At the r²SCAN level, BaPdSi in P213 shows a G of 27 GPa and a Young's modulus E of 71 GPa.

At the r²SCAN level, the (01-12) face of magnesium zirconium arsenide MgZrAs2 in #164 shows a surface energy per unit area of 0.85 J m-2.

According to r2SCAN+rVV10, the (10-10) surface of Al2Te3 in P61 has an ionization potential (IP) of 5.44 eV.

According to r2SCAN+rVV10, intermetallic BaSc4Os2Sn in #63 has a surface energy of the most stable facet and termination of 0.33 J m-2 and a work function of the most stable termination of the lowest-energy surface of 2.08 eV.

According to r²SCAN, the nickel iridium oxide NiIrO4 in #65 has a net spin moment of 0.00 μB per atom.

At the r2SCAN+D4 level, Ge3I4Br2 in #164 shows a volume of 34.1 A^3/atom.

According to r²SCAN, the indium chromium niobium oxide InCrNbO7 in #2 has an ε_∞ (r2SCAN) of 3.58.

According to HSE06, the rubidium copper bromide RbCu2Br3 in #62 has a computed bandgap energy of 3.42 eV.

According to r²SCAN, FeCoAs in F-43m has a ΔE_f of -0.15 eV/atom.

At the r2SCAN+rVV10 level, Na6SrBr8 in Fm-3m shows a mass per unit volume of 3.42 g/cm3, a formation energy with respect to competing phases of 24 meV atom⁻¹ and a cohesive energy of the solid of 3.27 eV/atom.

According to PBEsol, Ti3NbC2N2 in #166 has a net spin moment of 0.00 μB per atom.

According to r²SCAN, Al32AsP31 in #6 has a ΔE_f of -0.70 eV/atom.

According to r²SCAN, Li6VO5Cl (211) in #216 has a surface energy per unit area of 0.71 J m-2.

According to r2SCAN+rVV10, the potassium barium oxide K2BaO2 in #164 has a G of 21 GPa and a Young's modulus E of 54 GPa.

According to r²SCAN, intermetallic La3Ni2Cu9 in #71 has a G of 32 GPa and a Young's modulus E of 85 GPa.

At the r²SCAN level, BaHf(BO3)2 in #167 shows an E_ST (electron) of 0.83 eV and a depth of the electron polaron state below the conduction band minimum of 3.30 eV.

At the r²SCAN level, Sr2Th3Si3C (0001) in #193 shows an ionization potential (IP) of 2.54 eV.

According to r²SCAN, the sodium lithium oxide NaLi15O8 in #216 has a net spin moment of 0.00 μB per atom.

At the r²SCAN level, Pd5Pb in P-3m1 shows a G of 36 GPa and a Young's modulus E of 101 GPa.

According to r²SCAN, Ca26ZrC27Se9 (11-20) in #187 has an ionization potential (IP) of 2.89 eV.

At the r2SCAN+rVV10 level, the silver aluminum sulfide AgAlS2 in #33 (spin-restricted) shows a ΔE_f of -0.90 eV/atom.

According to HSE06, GdGe26Si26P in #160 has a computed bandgap energy of 0.79 eV.

According to r²SCAN, the (103) face of lanthanum nickel silicide LaNi2Si2 in #139 (slab: large) has a hydrogen adsorption energy calculated with the r²SCAN functional of -0.46 eV, a nitrogen adsorption energy calculated with the r²SCAN functional of -1.23 eV and an E_ads(H) − E_ads(N) (r2SCAN) of 0.77 eV.

At the r2SCAN+rVV10 level, TlTa7Mo2N10 in P-6m2 shows a bulk modulus of 272 GPa.

At the the study of a defect (r2SCAN, against HSE06's band edges) level, interstitial H in ZnAu2SiTe4 in P-4 shows a defect formation energy for a midgap Fermi level, minimized over the allowed atomic chemical potentials of 1.40 eV.

At the r²SCAN level, BaTbCuSeS2 in #63 (remark: 4f levels left out) shows a computed direct gap E_g^dir of 1.47 eV and a computed electronic band gap E_g with SOC included of 1.30 eV.

At the RPBE level, the (014) face of cobalt aluminum boride Co2AlB2 in #47 shows a H adsorption energy (RPBE) of -0.40 eV, a N adsorption energy (RPBE) of -0.27 eV and a RPBE adsorption energy difference E_ads(H) − E_ads(N) of -0.13 eV.

At the r2SCAN+rVV10 level, the barium mercury selenide BaHgSe2 in #36 shows a volume of 30.4 A^3/atom. When BaHgSe2 (Pmc21) is measured, the volume is 30.76 Å³/atom (153 K, diffraction).

According to an optimally tuned hybrid (PBE-based), the calcium cadmium oxide Ca2CdO3 in #12 has a tuned fraction of short-range exact exchange of 24.6 % and a spread of the Wannier function used for tuning of 1.20 Å².

According to r²SCAN, the thallium fluoride TlF2 in #186 has a net spin moment of 0.00 μB per atom.

According to RPBE against the same mixture relaxed again, TiW4C5 in P63/mmc (compare: mixture) has a RPBE energy relative to the mixture of competing phases of -3 meV atom⁻¹.

According to r²SCAN, Ti2Si in Pnma has an average formation energy E_f for a vacancy set of 2.03 eV.